formula  space group  system  measured  functional  remark  result
CuAlSnTe4  I-4, #82  -  -  DFT-PBEsol  without LO-TO splitting  maximum zone-center phonon frequency (no LO-TO splitting) 301 1/cm
HfTiNb2Ge2  I4mm  -  -  OFR2  doubtful: it includes the strain energy of another functional's geometry  ΔH_f -0.6 eV per atom
Nb5Mo3  P4/mmm  -  -  HSE12s  -  wavenumber of the lowest-lying optical phonon at the Brillouin zone centre (negative if imaginary) 38.71 1/cm
MgCu2WO6  R3, #146  -  -  DFT-PBEsol  -  V/N 11 Å³/atom
Fr2CuCl5  P4/mmm, #123  -  -  DFT-HSE06  -  wavenumber of the lowest-lying optical phonon at the Brillouin zone centre (negative if imaginary) 34.86 1/cm
AgIn3P2Te2  P-4m2  -  -  GAM  -  ΔH_f -0.1 eV per atom
WTi3C4  P-6m2, #187  -  -  HSE12  -  calculated bandgap energy 0.0 eV
Pb2CdS2Se  P-3m1, #164  -  -  DFT-r2SCAN  -  m_e* 0.26 m0
Zr2Cd  P6_3/mmc, #194  -  -  DFT-PBEsol  -  N(E) within ~0.2 eV of E_F 1.505 states/eV per atom; unscreened plasma energy averaged over polarisation directions 3.353 eV; in-plane Drude plasma frequency 3.074 eV; free-carrier plasma energy in the c direction 3.850 eV; (ρλ)_avg over directions 12.35 10⁻¹⁶ Ω m²; basal-plane resistivity scaling figure of merit (ρ_0λ) 14.32 10⁻¹⁶ Ω m²
BaCuAl3  I4mm, #107  -  -  DFT-PBEsol  -  elastic constant C33 86.38 GPa; elastic constant C44 51.17 GPa; unscreened plasma energy averaged over polarisation directions 4.909 eV; in-plane Drude plasma frequency 5.193 eV; free-carrier plasma energy in the c direction 4.287 eV; (ρλ)_avg over directions 13.16 10⁻¹⁶ Ω m²
ordered Mg0.5Cd0.5Se0.5Te0.5  R3m, #160  -  -  PET-OMat-S (machine-learned potential)  without LO-TO splitting  maximum zone-center phonon frequency (no LO-TO splitting) 231 1/cm
HfSi2GeO8  Cmm2, #35  -  -  optB88-vdW  -  V/N 10 Å³/atom
WMoC  P-3m1, #164  -  -  DFT-PBEsol  without LO-TO splitting  maximum zone-center phonon frequency (no LO-TO splitting) 639 1/cm
InAl3N3Sb  P3m1  -  -  rev-vdW-DF2  -  N(E) within ~0.2 eV of E_F 0.133 states/eV per atom
LaScTa2O8  C2, #5  -3% biaxial (100) strain at constant perpendicular cell length  -  DFT-PBEsol  -  static k value 24
HfV2MoO6  R3, #146  -  -  DFT-HSE06  doubtful: the run may have ended in a false, metastable or unconverged electronic or spin state  calculated bandgap energy 1.7 eV
K2CsOBr  P4/mmm, #123  -  -  DFT-r2SCAN  -  elastic constant C13 6.34 GPa; elastic constant C33 40.37 GPa; elastic constant C44 6.81 GPa; Poisson's ratio (Hill) 0.260; v_L (polycrystal) 3.343 km s⁻¹; polycrystalline transverse sound velocity 1.905 km s⁻¹
hexagonal-diamond Ge  -  -  -  rSCAN  doubtful: the gap is so narrow that the bands may be crossed or inverted  calculated bandgap energy 0.1 eV
AgSnGaF6  P3  -1.5% biaxial strain in the (0001) plane  -  DFT-r2SCAN  -  unit-cell edge length a 5.508 angstrom; crystallographic density D_x 5.618 g cm⁻³; strain perpendicular to the (0001) plane 1.408 %
RbZnInBr6  P312  -  -  RS-DDH  -  calculated smallest direct gap 5.167 eV
SnS  Cmc21  -  SnS (orthorhombic layered Pmcn, Pnma): smallest direct gap = 1.29 eV (300 K, polarised photoluminescence)  r²SCANh  -  calculated smallest direct gap 1.765 eV
La2Pt4ZnAg3  C222, #21  +2% biaxial (100) strain at constant perpendicular cell length  -  DFT-PBEsol  -  N(E) within ~0.2 eV of E_F 0.368 states/eV per atom; energy relative to the unstrained structure 13.04 meV atom⁻¹; half-trace of the in-plane stress tensor (compression negative) 4.975 GPa
Na2PbI4  Cmmm  -  -  WC  doubtful  reciprocal of the direction-averaged inverse hole effective mass 1.040 m0
MgAu5As  P4/mmm, #123  -  -  DFT-r2SCAN  -  V/N 19 Å³/atom
TiMoGe  P4/nmm, #129  -  -  DFT-HSE06  -  ΔH_f -0.2 eV per atom
HfZr2Ir6Pt3  C2/m  -  -  DFT-HSE06  -  V/N 15 Å³/atom
ordered Mg0.5Zn0.5Te  P-4m2, #115  -2.25% biaxial (001) strain at constant perpendicular cell length  -  DFT-r2SCAN  -  static k value 8
SrPbSe2  P4/mmm, #123  -  -  vdW-DF-C09  -  reciprocal of the direction-averaged inverse hole effective mass 0.145 m0
half-Heusler TiIrAs  F-43m, #216  (001)-plane biaxial strain: -0.5%  -  DFT-r2SCAN  -  calculated bandgap energy 1.1 eV
ZnIn2GeO6  P-3m1, #164  at the lattice parameters of ZnGa2GeO6  -  MACE-MPA-0+D3(BJ) (machine-learned potential)  -  wavenumber of the lowest-lying optical phonon at the Brillouin zone centre (negative if imaginary) -61.42 1/cm
AgCu7  P4/mmm, #123  -  -  DFT-PBEsol  -  wavenumber of the lowest-lying optical phonon at the Brillouin zone centre (negative if imaginary) 66.93 1/cm
PdSe2  P21/c  +2% biaxial strain in the (001) plane  -  DFT (LDA)  -  energy relative to the unstrained structure 6.658 meV atom⁻¹; half-trace of the in-plane stress tensor (compression negative) 1.322 GPa